Simulation summary

calcium scandium hafnium oxide CaSc2HfO6 [No. 155] by vdW-DF-cx → average electron effective mass 0.54 mₑ
indium iron oxide InFe3O6 [No. 146] by DFT-LDA (remark: doubtful) → average electron effective mass 3.72 mₑ
lanthanum tantalate (LaTaO4) [No. 13], +1% uniaxial strain along [001], other dimensions held by DFT (PBEsol) → average electron effective mass 1.66 mₑ
In4 S1 Se1 Te2 [No. 6] by DFT-LDA → average electron effective mass 0.22 mₑ
strontium hafnium tantalum oxide SrHfTa2O8 [No. 8], -0.75% biaxial strain in the (001) plane by DFT (PBE) → average electron effective mass 0.98 mₑ
bismuth tungstate (Bi2WO6) [No. 64] by rev-vdW-DF2 (remark: doubtful) → average electron effective mass 0.34 mₑ
Ca2TiSnO6 [I4/m] by DFT-LDA → average electron effective mass 0.81 mₑ
ordered In0.5Ga0.5Se [No. 156], -1.5% uniaxial strain along [11-20] by rev-vdW-DF2 → average electron effective mass 0.07 mₑ
rhombohedral lithium niobate [No. 161], -1% uniaxial strain along [11-20] by DFT (PBEsol) (remark: doubtful) → average electron effective mass 1.20 mₑ
La4YLuO9 [Cm], +0.5% biaxial strain in the (100) plane by DFT (PBEsol) → average electron effective mass 1.35 mₑ
Ge2 Hf1 O8 Zr1 [No. 82], on the lattice of HfZrSi2O8 by DFT (PBE) → average electron effective mass 0.92 mₑ
As1 Li2 O6 Ta1 [No. 146] by PW91 → average electron effective mass 0.72 mₑ
Ge1 N4 Si2 [No. 6], -0.8% biaxial strain in the (001) plane by GFN1-xTB (tight binding) → average electron effective mass 0.91 mₑ
boron antimonide (BSb) [No. 216] by DFT (PBE) → average electron effective mass 0.33 mₑ
indium gallium aluminum phosphide InGa2Al3P6 [No. 6], +0.5% biaxial strain in the (010) plane by DFT (PBE) (remark: doubtful) → average electron effective mass 0.40 mₑ
BST50 (BaSrTi2O6) [No. 107] by DFT (PBE) → average electron effective mass 0.60 mₑ
Pb6 S5 Se1 [No. 12], +1.5% biaxial strain in the (010) plane, other dimensions held by GLLB-SC → average electron effective mass 0.20 mₑ
sodium potassium thallium fluoride Na2KTlF6 [No. 225] by DFT (PBEsol) → average electron effective mass 0.66 mₑ
cadmium thiogallate (CdGa2S4) [No. 227] by DFT (PBEsol) → average electron effective mass 0.26 mₑ; vs lab value: CdGa2S4 (I-4): electron mass = 0.21 m_e (single crystal, along c, 10 K, analysis of measured exciton spectra)
Bi2 In1 Sb1 Te6, 2D form by DFT (PBEsol) → average electron effective mass 0.32 mₑ
scandium aluminum phosphide ScAlP2 [No. 156], on the lattice of GaAlP2 by DFT (PBEsol) → average electron effective mass 0.68 mₑ
lithium barium tantalum oxide Li2BaTa2O7 [No. 139] by vdW-DF-cx → average electron effective mass 0.42 mₑ
ScGe2SbTe5 [P3m1] by rev-vdW-DF2 → average electron effective mass 0.32 mₑ
baddeleyite-type titanium dioxide [No. 14] by DFT (PBEsol) → average electron effective mass 1.85 mₑ; vs lab value: TiO2 (anatase, I41/amd): electron mass = 1 m_e (approximate)